Computed values

1. SnSi3Bi4S4 [P1]: HSE06+D3(BJ) calculated direct band gap 1.073 eV
2. YPdAu4 [F-43m]: SCAN electronic density of states near the Fermi level (within about 0.2 eV) 0.525 states/eV per atom
3. CoPdNi2Si4 [Pm]: LAK electronic density of states near the Fermi level (within about 0.2 eV) 0.241 states/eV per atom
4. MgP2O6 [P-31m]: vdW-DF2 elastic constant C33 226.6 GPa, elastic constant C44 66.29 GPa, Voigt-Reuss-Hill Poisson ratio ν_VRH 0.229, polycrystalline longitudinal sound velocity 9.055 km s⁻¹, shear sound speed (polycrystalline) 5.368 km s⁻¹, θD from the mean sound velocity 845.7 K
5. Mo7W5 [P2/m]: EAM (force field) volume 15.8 A^3/atom
6. WZ InP: GLLB-SC calculated electronic band gap 1.48 eV [measured: InP (P63mc): band gap 1.42 eV (nanostructure, 300 K, photoluminescence)]
7. Ta3MgN [Cmcm]: r2SCAN+SOC calculated electronic band gap 0.00 eV
8. HfSi2O6 [C222]: r2SCAN calculated density 3.631 g/cc, average nearest-neighbor distance ⟨dNN⟩ 1.649 Å, lattice constant a 5.163 Å, length of lattice vector b 9.816 Å, unit cell dimension c 5.968 Å, avg. NN distance at the Hf site (4 neighbors) 1.929 Å
9. TaB3 [R-3m]: r2SCAN electronic density of states near the Fermi level (within about 0.2 eV) 0.076 states/eV per atom
10. Mg4Pt2Ag [R-3m]: SCAN (remark: doubtful: it includes the strain energy of another functional's geometry) formation energy per atom -0.76 eV per atom
11. B2 PuS: LDA electronic density of states near the Fermi level (within about 0.2 eV) 2.073 states/eV per atom, mean Fermi velocity ⟨vF⟩ 1.324 10⁵ m/s, spin polarization near EF 84.06 %, modulus of rigidity (Hill average) 54.25 GPa, Young's modulus (Voigt–Reuss–Hill average) 139.7 GPa, elastic constant C11 177.5 GPa
12. C2H4N2S2 [P21/c]: HSE06+D3(BJ) min. optical phonon freq. at Γ (imag. as negative) 47.95 cm⁻¹
13. MgPb3Se4 [R-3m]: HSE06 calculated direct band gap 0.939 eV
14. Al3CuAg2Mo2 [P4mm]: PBEsol volume 14.9 A^3/atom
15. PtFe2Mn3 [P3m1]: r2SCAN (remark: not the ground state) formation energy per atom 0.03 eV per atom
16. Zr2AuAl [I4/mmm]: MACE-MPA-0 (machine-learned potential) volume 19.1 A^3/atom
17. hexagonal Li3Sb [P63/mmc], +1.2% biaxial strain in the (0001) plane: PBE0@PBE calculated direct band gap 3.110 eV [measured: Li3Sb (Fm-3m): smallest direct gap 3.1 eV (film, optical)]
18. Mg3CdBe3S7 [R3m]: PET-OMAD-S (machine-learned potential) volume 19.1 A^3/atom
19. ZnHg4SeTe4 [R3m]: PBE0-1/3 calculated electronic band gap 1.00 eV
20. Zn5Ag [Cmmm]: LAK calculated electronic band gap 0.00 eV
21. InCr6Si [Pm-3], biaxially strained by -1% in the (001) plane: r2SCAN electronic density of states near the Fermi level (within about 0.2 eV) 0.592 states/eV per atom, elastic strain energy 2.957 meV per atom, average in-plane normal stress (+ tensile, − compressive) -4.096 GPa
22. K5CsP2 [P3m1]: PET-OMat-S (machine-learned potential) volume 38.2 A^3/atom
23. M'-TaYO4, shear strain of +1.2% between the [010] and [001] directions: HSE06 calculated electronic band gap 5.76 eV [measured: unstrained TaYO4 (P2/c): band gap 5.1 eV (powder, absorption edge and luminescence excitation)]
24. Al2NiIrCo4 [Cmmm]: PBEsol+DMFT maximum PM-phase persistent d-shell moment 0.433 μB, highest instantaneous on-site magnetic moment of the d electrons 1.480 μB, QP mass enhancement 1.709